formula	space group	case	experiment	functional	remark	result
orthorhombic Hf2W2N3	Imm2	-2% equibiaxial strain in (010)	-	MACE-MPA-0 (machine-learned potential)	-	elastic strain energy 16.45 meV per atom; direction-averaged in-plane stress σ_ip (positive for tension) -11.54 GPa
trigonal NbWMoS6	P3m1	-	-	PBEsol+DMFT	-	largest screened d-shell local moment in the paramagnetic phase 0.196 μB; maximum instantaneous local moment of a d shell 1.734 μB; quasiparticle mass enhancement factor m*/m_b 1.124
tetragonal CsK2InBr4	I4/mmm	P = 1 GPa	-	PET-MAD-S 1.6+D3(BJ) (machine-learned potential)	-	V/N 36.8 A^3/atom
cubic PtRh3Al4	Im-3m	same cell size and shape as PtNi3Al4	-	DFT (PBEsol)	-	density of states N(E) averaged over approximately E_F ± 0.2 eV 0.493 states/eV per atom; single-crystal elastic constant C11 248.4 GPa; single-crystal elastic constant C12 309.2 GPa; single-crystal elastic constant C44 148.4 GPa
chloranil (C6Cl4O2)	-	+1.5% equibiaxial strain in (001)	unstrained C6Cl4O2 (P21/c): volume 16.71 Å³/atom (123 K, diffraction)	r²SCAN+rVV10	-	V/N 16.5 A^3/atom
orthorhombic Fe3Ni	Immm	P = 8 GPa	-	DFT (PBEsol)	-	V/N 10.6 A^3/atom
Mn3Sn	Fm-3m	-4.5% uniaxial strain along [001], other dimensions held	-	rVV10	not the ground state; doubtful	net spin moment 0.25 μ_B/atom
orthorhombic Y3ZrAs4	Cmmm	-	-	PET-OMat-S (machine-learned potential)	-	bulk modulus K 84 GPa